When HgZnSSe (P3m1, trigonal) is calculated with LAK, the cell volume per atom is 25.4 Å³ per atom.
When NaLi5P2 (P3m1, trigonal) is calculated with PET-OMat-S+D3(BJ) (machine-learned potential), the arithmetic mean of the Voigt and Reuss shear moduli is 33.48 GPa, the polycrystalline Young's modulus (Hill) is 79.15 GPa, the elastic stiffness coefficient c11 is 99.73 GPa, the elastic stiffness coefficient c12 is 18.77 GPa, the elastic stiffness coefficient c13 is 14.20 GPa and the elastic stiffness coefficient c33 is 82.04 GPa.
When LuScTa2O8 (Cm, monoclinic) (-1% axial strain in the [100] direction) is calculated with DFT (r2SCAN), the longest Lu–neighbour distance in the first coordination sphere is 2.397 Å and the ⟨ε_⊥⟩ is 0.293 %.
We ran DFT (PBEsol) on Ta3Ag (Pm-3n, cubic) and found that its density ρ is 15.52 g cm⁻³, its average nearest-neighbor distance ⟨d_NN⟩ is 2.668 Å, its a-axis lattice constant is 5.183 Å and its mean distance between the silver site and the 12 closest atoms is 2.898 Å.
When 4H-silicon carbide (ε_biax = +1.5% in the (0001) plane, all other strains zero) is calculated with DFT (r2SCAN), the calculated bandgap is 2.57 eV. In the lab, unstrained SiC (4H, P63mc) shows a band gap of 3.26 eV (indirect).
When KFe11O17 (R3m, rhombohedral) is calculated with PBE+U, the enthalpy of formation is -1.72 eV/atom.
We ran HSE06@PBE on WMoO6 (Cmm2, orthorhombic) (relaxed from Cmm2 form 1) and found that its calculated bandgap is 2.76 eV.
We ran MACE-MPA-0 (machine-learned potential) on zinc blende aluminum nitride and found that its arithmetic mean of the Voigt and Reuss shear moduli is 116.0 GPa, its polycrystalline Young's modulus (Hill) is 293.2 GPa, its elastic stiffness coefficient c11 is 298.6 GPa, its elastic stiffness coefficient c12 is 160.4 GPa and its elastic stiffness coefficient c44 is 164.2 GPa. As measured, AlN (P63mc) has a shear modulus of 126 GPa (ceramic, hot-pressed) and a Young's modulus of 310 GPa (ceramic, 99.8% pure).
We ran DFT (PBEsol) on BiNb2Ge2Sb (P4mm, tetragonal) (+0.8% biaxial strain parallel to (100)) and found that its N(E) within ~0.2 eV of E_F is 0.291 states/eV per atom, its strain-induced change in total energy is 1.703 meV atom⁻¹ and its mean in-plane stress σ_∥ (positive = tensile) is 1.846 GPa.
We ran DFT (PBEsol) on Co3Ni3PdZn (P4mm) and found that its a-axis lattice constant is 2.537 Å, its unit-cell edge length c is 14.01 Å, its density ρ is 9.661 g cm⁻³, its average nearest-neighbor distance ⟨d_NN⟩ is 2.466 Å, its smallest first-neighbour distance of cobalt is 2.423 Å and its longest Co–neighbour distance in the first coordination sphere is 2.609 Å.
We ran MACE-MPA-0 (machine-learned potential) on B2NSb (R3m) (remark: doubtful: it relaxed to a cell whose proportions differ from the given one's by over 8%) and found that its min. optical phonon freq. at Γ (imag. as negative) is 161.9 cm^-1.
When Sc3Al2N5 (C2/m, monoclinic) (-3% biaxial strain parallel to (100)) is calculated with DFT (PBEsol), the cell volume per atom is 9.7 Å³ per atom.
When Ru2PtNi (P3m1) is calculated with DFT (PBE), the enthalpy of formation is 0.03 eV/atom.
When Cu15Al4 (P4/mmm, tetragonal) (+4.5% biaxial strain parallel to (001)) is calculated with DFT (LDA) (remark: doubtful), the strain-induced change in total energy is 13.88 meV atom⁻¹.
We ran DFT (LDA) on HfS2 (hafnium disulfide) (Fm-3m, cubic) and found that its relative total energy (P42/nmc phase taken as zero) is 78.42 meV atom⁻¹.
When KNbO3 (Pm-3m) is calculated with r²SCAN+D3(BJ)-ATM, the enthalpy of formation is -2.80 eV/atom. Experiment gives KNbO3 (orthorhombic perovskite, Amm2) a formation enthalpy of -1336 kJ/mol (powder, 298 K, oxide melt solution calorimetry with thermochemical cycle).